First-principles data

Formula, Space group, Case, Method, Remark, Result, experiment
ordered Hf0.25Zr0.75S3, -, two-dimensional (2D) nanosheet, vdW-DF2, doubtful: it includes the strain energy of another functional's geometry, energy of formation -1.32 eV per atom, -
monoclinic TaWMoSi6, Cm, "W_Si (q = 0) (next to 2 Mo, 5 Si and 3 Ta), 27 atoms per supercell", r2SCAN, -, density of states within about 0.4 eV of the Fermi level 0.213 states/eV per atom, -
monoclinic Hf4AuZn(100) slab, C2/m, 5.7 Å slab, PBEsol, -, mean distance to the nearest neighbour 2.820 Å; distance between the film's outermost nuclei 3.418 Å; shortest distance between two atoms 2.809 Å, -
monoclinic W3S5Se, Cm, -, PBE+D3(BJ), -, volume 17.8 Å³ per atom, -
LiBa3Ru2O9, P63/mmc, "neutral O interstitial, 30-atom cell, from the pure elements", MACE-MPA-0 (machine-learned potential), not the ground state, defect formation energy 0.76 eV, -
monoclinic ordered Ta0.5Nb0.5As0.25P0.75, C2, -, r2SCAN, -, density of states within about 0.4 eV of the Fermi level 0.182 states/eV per atom, -
cubic Mg2AuCd(110) slab, Fm-3m, 7.1 Å slab, PBEsol, -, density of states within about 0.2 eV of the Fermi level 0.379 states/eV per atom, -
FeB-type TiSi, Pnma, -, PBEsol, -, lattice constant a 6.456 Å; lattice constant b 3.621 Å; lattice constant c 4.963 Å, "a = 6.55, b = 3.64, c = 4.99 Å (published cell of synthetic TiSi, on the paper's own axes)"
Te, P3121, "(0001) surface, 8.0 Å film", PBE, doubtful: it includes the strain energy of another functional's geometry, surface energy 0.55 J/m², -
cubic Li3Ag, Fm-3m, "H_i (q = 0), 32-atom cell, Ag-rich growth conditions", PET-OMAD-S (machine-learned potential), -, defect formation energy -0.23 eV, -
SnSiS2Te2, Pm, "sheet, 1 layer", PBE+D3(BJ), -, mean distance to the nearest neighbour 2.504 Å; height between the outermost atoms 3.227 Å; lattice constant a 3.598 Å; lattice constant b 6.525 Å, -
CdZnO2, Cm, "(010) surface, 6.8 Å film", HSE06, -, electron affinity 4.51 eV, -
orthorhombic RhIrO4, Cmmm, -, MACE-MPA-0 (machine-learned potential), -, energy of formation -0.95 eV per atom, -
thortveitite-type Mg2As2O7, -, -, PBE, -, volume 12.3 Å³ per atom, volume 11.77 Å³/atom (diffraction)
rhombohedral ordered InSe0.5S0.5, R3m, -, HSE06@PBE, -, calculated band gap 0.97 eV, -
hexagonal CdTe, -, -, PBE, -, calculated band gap 0.78 eV, "CdTe (P63mc): band gap 1.47 eV (film, UV-Vis absorption)"
MgZn2Te3, Imm2, "(100) surface, 10.9 Å film", r2SCAN, -, calculated smallest direct gap 2.501 eV, -
orthorhombic YCrO3(100) slab, -, 8.3 Å slab, MACE-MPA-0+D3(BJ) (machine-learned potential), not the ground state, surface energy 1.82 J/m², -
monoclinic AlCu, P2_1/m, -, PBEsol, -, volume 13.6 Å³ per atom, AlCu (C2/m): volume 14.03 Å³/atom (diffraction)
monoclinic TaAs2(100) slab, C2/m, 12.2 Å slab, PBE, -, calculated band gap 0.00 eV, -
tetragonal Mg2ZnO3(001) slab, I4/mmm, 6.3 Å slab, PBE0@PBE, -, ionization potential 6.46 eV, -
rhombohedral MoSi7C8, R3m, "Ga_Si (site 5 of 7), x_Ga = 14.3%", r2SCAN, -, lattice constant a 3.118 Å; lattice constant c 62.08 Å; mean distance from the doped site to its 4 nearest neighbours 1.996 Å; change in volume per atom 2.271 %, -
IrCoGeSi, P21, -, PET-OMat-S (machine-learned potential), -, volume 13.3 Å³ per atom, -
monoclinic SiO2(010) slab, Cc, 13.2 Å slab, HSE06@PBE, -, ionization potential 7.93 eV, SiO2 (amorphous): ionisation energy 9.4 eV
rhombohedral CoMn(10-10) slab, R-3m, 4.2 Å slab, MEAM (force field), -, surface energy 1.75 J/m², -
Hf2TaNbC4, P4/mmm, "(110) surface, 11.4 Å film", PBE, -, mean distance to the nearest neighbour 2.208 Å; distance between the film's outermost nuclei 9.163 Å; shortest distance between two atoms 2.073 Å, -
perovskite CdSnO3(001) slab, -, 8.3 Å slab, SevenNet-0 (machine-learned potential), -, surface energy 1.04 J/m², -
rhombohedral Ni3TeO6, R3, "Nb_Te, site fraction 1/4", PBEsol, -, calculated widest gap near the Fermi level 0.241 eV; calculated gap between filled and empty levels 0.000 eV, "Ni3TeO6 (R3): optical gap 2.6 eV (roughly, the onset of strong interband transitions, at 4.2 and 300 K, from optical transmittance, on a single crystal)"
tetragonal ordered Hf0.5Zr0.5Se2(100) slab, I-4m2, 5.3 Å slab, HSE06, -, electron affinity 4.77 eV, -
GeTe, -, "thin (11-20)-oriented layer, with a thickness of about 13 Å", PBE0@PBE, -, ionization potential 5.32 eV, -
tetragonal CoCl2, I-42d, "Bi_Co, site fraction 1/10", MACE-MPA-0 (machine-learned potential), -, substitution energy -0.42 eV, -
CsCaCl3, Cmmm, "Y substituting for Ca, under -1.5% of biaxial strain in the (110) plane (on the ordered crystal's own axes), 16.7% Y", PBE0+D3(BJ), -, calculated widest gap near the Fermi level 5.890 eV; calculated gap between filled and empty levels 1.397 eV; net spin moment of the cell 1 μB; largest spin moment on one atom 0.404 μB, -